First-principles data

Compound & Symmetry & System & experimental value & Method & Remark & Calculated smallest direct gap [eV] \\
\hline
Cl1 La1 Se1 & Pnma, orthorhombic & (100) slab, 11.3 Å film & - & DFT (r2SCAN) & - & 1.797 \\
Ag1 Bi1 F4 & P4/mmm, tetragonal & (101) slab, 6.5 Å film & - & hybrid DFT (HSE06) & - & 4.497 \\
F6 Pb2 Sr1 & Immm, orthorhombic & (001) slab, 6.2 Å film & - & sX-LDA & - & 6.104 \\
Au1 H2 Li1 & R-3m, rhombohedral & (11-20) slab, 4.7 Å film & - & hybrid DFT (HSE06) & - & 2.865 \\
Ge4 S1 Se4 Sn1 & R3m, rhombohedral & - & - & HISS & - & 0.804 \\
marcasite-type osmium ditelluride & - & (010) slab, 16.0 Å film & - & DFT (r2SCAN) & doubtful: the gap is so narrow that the bands may be crossed or inverted & 0.287 \\
Br2 Ca1 Hg1 & R-3m, rhombohedral & - & - & MS-PBEl & - & 3.805 \\
Ag2GeS2Te & Imm2 & (100) surface, 6.2 Å film & - & HISS & - & 1.901 \\
Ca2 Cl3 O2 & C2/m, monoclinic & (010) slab, 8.0 Å film & - & hybrid DFT (HSE06) & - & 0.348 \\
As1 Bi3 Se3 & P2$_1$/m, monoclinic & (010) slab, 8.4 Å film & - & hybrid DFT (HSE06) & - & 0.996 \\
ilmenite-type magnesium metagermanate & R-3, rhombohedral & (10-11) slab, 8.2 Å film & bulk MgGeO3 (Pbca): optical gap = 5.68 eV (polycrystal, 295 K, diffuse reflectance) & SCAN & - & 3.022 \\
Cd6 Se5 Te1 & P31m, trigonal & (10-10) slab, 13.1 Å film & - & N12 & - & 1.282 \\
Be2 P2 Sr1 & I4/mmm, tetragonal & (100) slab, 9.1 Å film & - & hybrid DFT (HSE06) & - & 0.729 \\
ZnTiF6 & R-3 & - & - & hybrid DFT (HSE06) & - & 6.575 \\
Bi1 Ge1 Na1 Te3 & P3m1, trigonal & - & - & HISS & - & 1.760 \\
As1 Ir1 Sb1 & P2$_1$/c, monoclinic & - & - & HSEsol & - & 1.311 \\